Calculated properties

compound & symmetry & case & functional & calculated smallest valence-to-conduction band gap at the same k-point [eV] & lab value \\
\hline
half-Heusler MgLiN & - & (110) facet, thickness t = 8.8 Å & r²SCAN & 1.755 & bulk MgLiN (alloy, Fm-3m): band gap 3.2 eV (photoacoustic spectroscopy) \\
SnPb₂STe₂ & P3m1, trigonal & (112̄0) facet, thickness t = 11.0 Å & MS1 & 0.978 & - \\
lead cadmium sulfide Pb₅CdS₆ & P3̄m1, trigonal & (101̄0) facet, thickness t = 7.1 Å & r²SCAN & 1.259 & - \\
lanthanum bismuth oxide LaBiO₃ & Pnma, orthorhombic & (100) facet, thickness t = 12.9 Å & r²SCAN & 2.876 & - \\
Mo₂STe₃ & Pmn2₁, orthorhombic & free-standing 2D crystal, 1 ML & evGW0@r2SCAN & 1.953 & - \\
Cd2HgTe3 & Cc & (010) surface, 20.7 Å film & HSE06 & 1.356 & - \\
CuP₂BiSe₆ & R3̄, rhombohedral & - & r2SCAN+D3(BJ) & 1.649 & CuP2BiSe6 (P-31c): band gap 1.2 eV (powder, 295 K, diffuse reflectance) \\
strontium silver telluride SrAg₂Te₂ & P3̄m1, trigonal & (112̄0) facet, thickness t = 11.6 Å & r²SCAN & 1.613 & - \\
Ca2LaSbO6 & P21/c & (001) surface, 4.1 Å film & r²SCAN & 2.503 & - \\
AcBr₂I & Cmcm, orthorhombic & (110) facet, thickness t = 8.9 Å & HISS & 4.293 & - \\
hafnium zirconium selenide Hf₂Zr₃Se₁₀ & C2/m, monoclinic & - & HSE06+D3 & 1.155 & - \\
CaSb2F12 & P-1 & sheet, 2 layers & MS1 & 5.774 & - \\